Within MEAM (force field), monoclinic NiFe intermetallic (C2/m, monoclinic) (uniaxial [010] strain of -1.5%) is found to have an atomic volume of 11.4 Å3/atom. Experiment gives unstrained NiFe (P4/mmm) a volume of 11.49 Å³/atom (diffraction).
cubic MgCl2 (magnesium chloride) (Fm-3m, cubic) was studied in GW (G0W0 from PBE), where its calculated VBM–CBM gap equals 5.55 eV. Experimentally, MgCl2 (R-3m) has a band gap of 9.2 eV.
A two-dimensional (2D) nanosheet of WS2 (tungsten disulfide) (-1% equibiaxial in-plane strain) was studied in PET-MAD-S 1.6 (machine-learned potential), where its ΔE vs. the undeformed cell equals 3.721 meV atom⁻¹ and its mean in-plane 2D stress (positive = tensile) equals -2.042 N/m.
SrInVO4 (I4mm) was studied in SCAN, where its calculated VBM–CBM gap equals 0.00 eV.
rhombohedral ZnGeP2 (zinc germanium phosphide) (R3m, rhombohedral) was studied in PBE, where its mass per unit volume equals 4.008 g/cm^3, its ⟨dNN⟩ equals 2.338 Å, its cell parameter a equals 3.894 Å, its lattice constant c equals 18.93 Å and its average distance from the P site to its 4 nearest neighbors equals 2.384 Å. Measurements on ZnGeP2 (chalcopyrite, I-42d) find a density of 4.17 g/cm³.
Within PBEsol, monoclinic Cd4SiS6 (Cc, monoclinic) is found to have a minimum first-shell distance around S of 2.118 Å and a longest S–neighbour distance in the first coordination sphere of 2.537 Å.
Within PBE, tetragonal scandium yttrium aluminum nitride ScY2AlN4 (P-42m, tetragonal) is found to have an elastic modulus C13 of 118.5 GPa, an elastic modulus C33 of 142.0 GPa, an elastic modulus C44 of 53.20 GPa, a νH of 0.368, a polycrystalline longitudinal elastic wave velocity vl of 6.597 km s⁻¹ and a transverse elastic wave velocity in the polycrystal of 3.015 km s⁻¹.
tetragonal NaNbO2S (P4/mmm, tetragonal) (pressure: 10 GPa) was studied in PBEsol (remark: doubtful), where its harmonic mean of the directional hole effective masses equals 0.209 m_0.